Computed values

GGA-PBE predicts that HfZr2TiS8 (P-4m2) has a calculated bandgap of 0.36 eV.
GGA-PBE predicts that HfNbGe4 (#22) (+3% (001) biaxial strain, out-of-plane dimension fixed) has a calculated bandgap of 0.00 eV.
PBE+D3(BJ) predicts that PdAsSe (#71) (under 10 GPa pressure) has a calculated bandgap of 0.00 eV.
r2SCAN meta-GGA gives SrAl2HfO6 (#123) a calculated bandgap of 2.61 eV.
HSE06@PBE gives ZrGeSi4N8 (#160) a calculated bandgap of 2.63 eV.
GLLB-SC gives wurtzite cadmium selenide (#186) a calculated bandgap of 1.52 eV. Experiment gives it a band gap of 1.7 eV (bulk).
GW (G0W0 from PBE) predicts that ordered InSe0.5S0.5 (#164) has a calculated bandgap of 1.22 eV.
GGA-PBE predicts that cubic BaZrO3 (Pm-3m) (+1.2% biaxial strain in the (110) plane) has a calculated bandgap of 3.04 eV. In experiments on unstrained BaZrO3 (Pm-3m), the band gap is 4.97 eV (powder, 295 K, diffuse reflectance).